Calculated properties

| Formula | Symmetry | Functional | Remark | Result | measured |
|---|---|---|---|---|---|
| Ca₇Cl₂Se₆ | Fm3̄m | r2SCAN+rVV10 | - | density 3.46 g/cm³; energy above competing phases 187 meV/atom; cohesive energy 4.53 eV/atom | - |
| Mn4Pd9O26 | P2/m | r2SCAN+U | the magnetic order is undecided | largest atomic moment 2.75 μB; magnetisation 0.31 T | - |
| At₆BaTh | P2₁ | DFT (r2SCAN) | - | volume 52 Å³ per atom | - |
| Fe₉Li₇O₁₆ | P1 | r2SCAN+U | - | formation energy -1.9 eV per atom | - |
| BaCoO₅Sr₂ | I4/mcm | DFT (r2SCAN) | - | net magnetic moment 0.0 μB per atom | - |
| GeS₂ | P4₂/nmc | r2SCAN+D4 | - | step in the vacuum level across a free layer 0.00 eV | - |
| CsO₁₂Se₂Ta₃ | P3̄m1 | DFT (r2SCAN) | - | formation energy -2.3 eV per atom | - |
| AsNbSi | P4/nmm | DFT (r2SCAN) | - | theoretical band gap 0.0 eV | band gap = 0 eV (a metal, no gap) |